Computed values

Ge4Ni2PdPt [Pm, no. 6], (001) in-plane biaxial strain of +0.75% / PBEsol / lattice constant a: 5.561 Å / lattice constant b: 3.592 Å / lattice constant c: 5.908 Å / density: 9.982 g/cm³ / mean distance to the nearest neighbour: 2.415 Å / shortest distance from Pt to its first shell of neighbours: 2.413 Å
potassium sulfide [Pnma, no. 62] / PBEsol / volume: 29.9 Å³ per atom; vs observed: K2S (Fm-3m): volume 33.65 Å³/atom (diffraction)
CrPb2O5 [C2/m], +1.6% uniaxial strain along [100], other dimensions held / PBEsol / calculated band gap: 1.73 eV; vs observed: CrPb2O5 (C2/m): band gap 2.4 eV (film, spectral photoconductivity)
IrMn6N2Pt [P4/mmm, no. 123] / LAK / density of states within about 0.2 eV of the Fermi level: 0.661 states/eV per atom / spin polarisation near the Fermi level: -3.91 % / largest spin moment on one atom: 3.627 μB
Br3Cl3Cs2Zn2 [P-6m2, no. 187], (10-10) in-plane biaxial strain of +1.2% / PET-OMat-S (machine-learned potential) / volume: 32.7 Å³ per atom
Ge2Pb3Sn [P3m1, no. 156] / PBE / density of states within about 0.2 eV of the Fermi level: 0.200 states/eV per atom
Zr3VO8 [Pm-3m], at 2 GPa / LDA / magnetic moment: 0.08 μB per atom
AuBiSeTe [P3m1], at 2 GPa / SevenNet-0 (machine-learned potential) (remark: doubtful: it relaxed to a cell whose proportions differ from the given one's by over 8%) / volume: 29.1 Å³ per atom
GaHg [P213, no. 198], -1% strain applied along the [001] axis / LDA / density of states within about 0.2 eV of the Fermi level: 0.447 states/eV per atom
AlIn5N6 [Cm, no. 8], uniaxially strained by +2.25% along [100], zero transverse strain / PET-OMAD-S (machine-learned potential) / energy relative to the unstrained cell: 5.051 meV/atom / uniaxial stress, positive in tension: 4.857 GPa
O5SnW [Amm2, no. 38] / r2SCAN (remark: doubtful: it includes the strain energy of another functional's geometry) / formation energy: -1.95 eV per atom
ordered Sn0.5Si0.5O2 [Cmmm, no. 65], (100) biaxial strain, ε∥ = -4.5%, ε⊥ = 0 / rigid-ion Morse (force field) / lowest optical phonon at the zone centre (negative if imaginary): 157.0 cm⁻¹
hcp iron, uniaxially strained by +3% along [11-20], zero transverse strain / PET-OMAD-S (machine-learned potential) (remark: without LO-TO splitting) / highest zone-center phonon: 288 cm⁻¹
FeNi2Pt [Pmmm, no. 47] / r2SCAN / density of states within about 0.2 eV of the Fermi level: 0.775 states/eV per atom / mean Fermi velocity: 3.398 10⁵ m/s / spin polarisation near the Fermi level: -58.49 % / largest spin moment on one atom: 3.136 μB
Cd2Zn3S5 [R3m], +2.4% biaxial strain in the (0001) plane / PBE / electron effective mass: 0.14 electron masses
CoRh [Fd-3m, no. 227] / PBEsol (remark: doubtful) / energy relative to the R-3m order: -8.353 meV/atom